{"compound": "Ca2TiGeO6", "space_group": "P4/m, #83", "method": "hybrid DFT (HSE06)", "theoretical band gap [eV]": 4.15}
{"compound": "Li2OsNbO6", "space_group": "R3", "method": "hybrid DFT (HSE06)", "theoretical band gap [eV]": 2.14}
{"compound": "Cs4CuNiS4", "space_group": "I222, #23", "method": "DFT (r2SCAN)", "net moment [μB per atom]": 0.00}
{"compound": "ZnSiTe3", "space_group": "C2/m, #12", "method": "DFT (r2SCAN)", "energy of formation [eV per atom]": -0.24}
{"compound": "Tb2O2S", "space_group": "P-3m1", "method": "hybrid DFT (HSE06)", "remark": "4f levels left out", "theoretical least direct gap [eV]": 4.37}
{"compound": "K4MgSb2", "space_group": "R-3m, #166", "method": "DFT-PBE", "theoretical least direct gap [eV]": 0.69}
{"compound": "TlMn3Te4", "space_group": "P6_3/mmc, #194", "method": "DFT (r2SCAN)", "density [g/cm³]": 6.78, "cohesive energy [eV/atom]": 3.09, "states at Fermi level [per eV per atom]": 0.41}
{"compound": "Be2HCl3", "space_group": "C2", "method": "r²SCAN+rVV10", "energy of formation [eV per atom]": -1.26}
{"compound": "Ca2V2O7", "space_group": "C2/m, #12", "method": "DFT (r2SCAN)", "theoretical least direct gap [eV]": 3.73, "measured": "Ca2V2O7 (P-1): band gap 2.67 eV (powder, UV-visible absorption edge)"}
{"compound": "Bi2Th3Te5", "space_group": "I-43m, #217", "method": "hybrid DFT (HSE06)", "theoretical band gap [eV]": 0.00}
{"compound": "AlAsO4", "space_group": "Cmmm", "method": "DFT-PBE", "bulk modulus [GPa]": 200, "measured": "AlAsO4 (trigonal, P3121): bulk modulus 36 GPa"}
{"compound": "ZnIn2I4", "space_group": "P2_1, #4", "method": "r²SCAN+rVV10", "volume [Å³ per atom]": 38.1}